{"formula": "monoclinic Cu2GeTeSe2", "sg": "Cc", "xc": "r²SCAN+rVV10", "cell volume per atom [A^3/atom]": 23}
{"formula": "LiBe2BS4", "sg": "Pmn21", "xc": "r2SCAN", "conduction-band effective mass [m_e]": 0.63}
{"formula": "antiperovskite Ca3SbN", "case": "temperature: 300, doping: 20", "xc": "a constant relaxation time in r²SCAN with spin-orbit coupling", "constant-relaxation-time thermoelectric power for 10²⁰ electrons/cm³ at 300 K [uV/K]": -74, "Seebeck coefficient at 300 K and a hole concentration of 10²⁰ cm⁻³ in the constant relaxation time approximation [uV/K]": 58}
{"formula": "CuScI4", "sg": "C2/m", "xc": "r²SCAN+D4", "theoretical density [g cm⁻³]": 4.99, "energy above the lowest-energy combination of other phases [meV per atom]": 35}
{"formula": "trigonal Ta2CTe2", "sg": "P-3c1", "xc": "rev-vdW-DF2", "theoretical density [g cm⁻³]": 10.29, "energy above the lowest-energy combination of other phases [meV per atom]": 12, "density of states at the Fermi level [per eV per atom]": 0.21}
{"formula": "cubic Ti4C3", "sg": "Pm-3m", "xc": "r2SCAN", "net spin moment [Bohr magnetons per atom]": 0.0}
{"formula": "GdSnTaO6", "sg": "Pna21", "xc": "r2SCAN", "E_f [eV atom⁻¹]": -2.9}
{"formula": "tetragonal KGaGe4Se10", "sg": "I-4", "xc": "r²SCAN+rVV10", "E_f [eV atom⁻¹]": -0.5}
{"formula": "orthorhombic AcCu2P2", "sg": "Pnma", "case": "spin-unpolarized", "xc": "r2SCAN", "E_f [eV atom⁻¹]": -0.8}
{"formula": "rhombohedral AlVO3", "sg": "R-3", "xc": "r²SCAN+U", "remark": "the magnetic order is undecided", "net spin moment [Bohr magnetons per atom]": 0.0}
{"formula": "HP1-SiS2", "xc": "r²SCAN, without spin-orbit coupling, averaged at 300 K, over all directions", "mean hole effective mass mh* [m_e]": 2.59}
{"formula": "trigonal Hf3Au2B4", "sg": "P-3m1", "xc": "r2SCAN", "E_f [eV atom⁻¹]": -0.8}
{"formula": "rhombohedral Lu3YO6", "sg": "R3", "xc": "r²SCAN+U, at the ground state's structure", "estimated EC − E_5d(Ce³⁺) [eV]": 0.28}
{"formula": "monoclinic Bi3AsTe3", "sg": "P21/m", "xc": "r²SCAN with spin-orbit coupling", "E_inv (r2SCAN, negative for inverted bands) [eV]": 0.26}
{"formula": "orthorhombic Ta2W4PdAu", "sg": "Pmma", "xc": "r2SCAN", "cell volume per atom [A^3/atom]": 16}
{"formula": "orthorhombic Re3BC", "sg": "Cmcm", "xc": "r2SCAN", "E_f [eV atom⁻¹]": 0.1}
{"formula": "monoclinic BiCuW2O8", "sg": "P2/c", "case": "(010) surface plane, slab: large", "xc": "the study of adsorption in HSE06 (starting from r²SCAN's structures)", "ΔE_ads(CO) at the HSE06 level [eV]": -0.45}
{"formula": "orthorhombic CaHg2Cd3F12", "sg": "Pmm2", "case": "H_i", "xc": "the study of a defect in HSE06 (with r²SCAN+rVV10's lattice and size correction)", "E_f(H_i⁺, EF = E_VBM) from HSE06 referenced to H2(g) [eV]": -2.36}
{"formula": "tetragonal Sr2GaTaO6", "sg": "I4/m", "case": "(121) surface plane", "xc": "r2SCAN", "remark": "may be polar", "surface energy per unit area [J/m2]": 1.9}
{"formula": "Ac3Ta3N8", "sg": "P4/mbm", "xc": "r2SCAN", "net spin moment [Bohr magnetons per atom]": 0.0}
{"formula": "4H-BaMnO3", "xc": "r2SCAN", "highest magnetic moment on any atom [Bohr magnetons]": 2.43, "saturation magnetization [T]": 0.00, "min(E_non-FM) − EFM [meV per magnetic atom]": -88, "experiment": "BaMnO3 (P63cm): ordered moment 1.31 μB (for Mn, at 1.7 K, by neutron diffraction, on a powder)"}
{"formula": "GeS2", "sg": "I-43m", "case": "(100) surface", "xc": "r²SCAN+rVV10", "valence band maximum below the vacuum level [eV]": 6.5}
{"formula": "La2Ru", "sg": "Pnma", "case": "(110) surface", "xc": "r2SCAN", "E_vac − EF [eV]": 2.7}
{"formula": "Mn5SiB2", "sg": "I4/mcm", "case": "(001) surface", "xc": "r2SCAN", "E_vac − EF [eV]": 4.6}